Calculated properties

Li2Mn3GaO8 (lithium manganese gallium oxide) (space group #166) by PBEsol -> electronic density of states near the Fermi level (within about 0.4 eV) 0.247 states/eV per atom, spin polarisation near the Fermi level -95.47 %, largest on-site spin moment 2.508 μ_B
Cu-Ga-Cd compound CuGaCd (space group #47), under biaxial strain of -0.75% in the (001) plane by PBEsol (remark: doubtful) -> strain perpendicular to the (001) plane 0.626 %
Ti3MoSi8 (space group C222), +1% biaxial strain in the (001) plane, other dimensions held by PBEsol -> electronic density of states near the Fermi level (within about 0.4 eV) 0.323 states/eV per atom, E_strain 2.959 meV atom⁻¹, average in-plane stress (σxx + σyy)/2 (tensile > 0) 3.724 GPa
ScGa4AlN6 (scandium gallium aluminum nitride) (space group #156) by PET-OMAD-S (machine-learned potential) -> formation enthalpy -0.91 eV/atom
reidite (ZrSiO4) (space group I41/a), -1% biaxial strain in the (100) plane by PBEsol (remark: doubtful) -> electron effective mass 3.42 mₑ
InGa2PBi2 (space group #119), ε_[100] = +1%, uniaxial by PBEsol -> electronic density of states near the Fermi level (within about 0.2 eV) 0.151 states/eV per atom, E_strain 0.328 meV atom⁻¹, axial stress under uniaxial loading (tensile positive) 0.413 GPa
Ga2AlN3 (gallium aluminum nitride) (space group #44), ε_[010] = +2%, uniaxial by r2SCAN+rVV10+SOC -> mean atomic volume 11.1 Å³ per atom
alpha-quartz SiO2 (space group P3221), -3.6% uniaxial strain along [0001] by BKS (force field) -> E_strain 5.652 meV atom⁻¹, axial stress under uniaxial loading (tensile positive) -3.981 GPa
cubic CaTiO3 (space group #221), Cmmm starting structure by TPSS (remark: doubtful: it includes the strain energy of another functional's geometry) -> structural energy difference relative to the Cmcm form 51.52 meV atom⁻¹
B4SbAs2P (space group P-42m) by PBE+D3(BJ) -> calculated minimum direct band gap 1.072 eV
Pt2Ru2GeSi3 (space group #6) by PBEsol -> formation enthalpy -0.65 eV/atom
zinc-blende CdS (space group #216), 6 GPa by PBE -> mean atomic volume 24.2 Å³ per atom [expt.: CdS (F-43m) at ambient pressure: volume 24.81 Å³/atom (diffraction)]
GeBiSbTe4 (space group #160), under biaxial strain of -2% in the (0001) plane by PBEsol (remark: doubtful) -> electronic density of states near the Fermi level (within about 0.2 eV) 0.279 states/eV per atom
H4Pb2CuO4Cl2 (space group P4mm), -2% biaxial strain in the (001) plane by PBEsol -> strain perpendicular to the (001) plane 1.675 %
Ca-Mg-Sn compound CaMg7Sn4 (space group #215) by PET-OMAD-S+D3(BJ) (machine-learned potential) -> mean atomic volume 25.4 Å³ per atom
Ti4CN3 (space group #12), under biaxial strain of +2.25% in the (001) plane by MACE-MPA-0 (machine-learned potential) -> E_strain 17.32 meV atom⁻¹, average in-plane stress (σxx + σyy)/2 (tensile > 0) 12.18 GPa